First-principles data

1. t-hafnia, biaxial ε∥ = +1%, (110) plane: CHGNet 0.3.0+D3(BJ) (machine-learned potential) (remark: without LO-TO splitting) top optical phonon 652 cm⁻¹ [lab value: unstrained HfO2 (P21/c): highest zone-centre phonon = 773 cm⁻¹ (Raman scattering)]
2. gallium phosphide (GaP), biaxial ε∥ = -1%, (110) plane: GFN1-xTB (tight binding) (remark: without LO-TO splitting) top optical phonon 312 cm⁻¹ [lab value: unstrained GaP (zinc blende, F-43m): highest zone-centre phonon = 367 cm⁻¹ (Raman spectroscopy)]
3. Mg2CdZnO4 (P4/mmm), +3% biaxial strain in the (001) plane: DFT (PBEsol) (remark: without LO-TO splitting) top optical phonon 614 cm⁻¹
4. 1T-titanium ditelluride (P-3m1, trigonal), +3% biaxial strain parallel to (0001), zero out-of-plane strain: DFT-LDA (remark: without LO-TO splitting) top optical phonon 259 cm⁻¹
5. SnGe3O8 (Cmmm), -1.5% uniaxial strain along [001]: DFT (PBE) (remark: without LO-TO splitting) top optical phonon 776 cm⁻¹
6. tetragonal Cu1 Th2 (I4/mcm, tetragonal), in the Th2Au lattice: r2SCAN meta-GGA (remark: without LO-TO splitting) top optical phonon 111 cm⁻¹
7. rhombohedral Al3 Ga1 Se6 (R-3, rhombohedral): SevenNet-l3i5 (machine-learned potential) (remark: without LO-TO splitting) top optical phonon 326 cm⁻¹
8. tin disulfide (SnS2), sheet: DFT (PBE) (remark: without LO-TO splitting) top optical phonon 346 cm⁻¹
9. carrollite (copper cobalt sulfide): CHGNet 0.3.0 (machine-learned potential) (remark: without LO-TO splitting) top optical phonon 290 cm⁻¹
10. In2AlAs3 (I-4m2), -3.6% biaxial strain in the (110) plane, other dimensions held: DFT (PBE) (remark: without LO-TO splitting) top optical phonon 353 cm⁻¹
11. trigonal Ca1 Cd2 Sb2 (P-3m1, trigonal): r2SCAN meta-GGA (remark: without LO-TO splitting) top optical phonon 167 cm⁻¹
12. Sn3SiSe8 (C2/m): PET-MAD-S 1.6 (machine-learned potential) (remark: without LO-TO splitting) top optical phonon 337 cm⁻¹
13. Mg2ZrTiO6 (P4mm): SevenNet-0 (machine-learned potential) (remark: without LO-TO splitting) top optical phonon 829 cm⁻¹
14. Ba2YNbO6 (Fm-3m), +5.4% shear strain between [110] and [001]: DFT (PBE) (remark: without LO-TO splitting) top optical phonon 773 cm⁻¹ [lab value: unstrained Ba2YNbO6 (Fm-3m): highest zone-centre phonon = 806 cm⁻¹ (powder, Raman)]
15. hexagonal Hf1 N2 W1 (P-6, hexagonal): SevenNet-l3i5 (machine-learned potential) (remark: without LO-TO splitting) top optical phonon 602 cm⁻¹
16. trigonal Mo1 N2 Zr1 (P-3m1, trigonal): SevenNet-l3i5 (machine-learned potential) (remark: without LO-TO splitting) top optical phonon 408 cm⁻¹